AcCs3O3 (Imma); DFT-r2SCAN; r²SCAN energy gap without spin-orbit interaction: 1.67 eV
Mg(BF4)2 (C2/m); DFT-r2SCAN; r²SCAN energy gap without spin-orbit interaction: 9.34 eV
Rb2Re3Se6 (C2/c); DFT-r2SCAN; r²SCAN energy gap without spin-orbit interaction: 1.31 eV
Ba8Br4NP3 (R-3m); DFT-r2SCAN; r²SCAN energy gap without spin-orbit interaction: 1.29 eV
Ba2In2O5 (Pmm2); DFT-r2SCAN; r²SCAN energy gap without spin-orbit interaction: 0.80 eV; vs expt.: Ba2In2O5 (Ima2): optical gap = 2.94 eV (at an unstated temperature, by diffuse reflectance spectroscopy, on a polycrystal)
FGaTe (Pm); DFT-r2SCAN; r²SCAN energy gap without spin-orbit interaction: 2.44 eV
AgB9BaO15 (R3c); DFT-r2SCAN; r²SCAN energy gap without spin-orbit interaction: 4.40 eV
C6H15Cl2N (P-1); DFT-r2SCAN; r²SCAN energy gap without spin-orbit interaction: 5.02 eV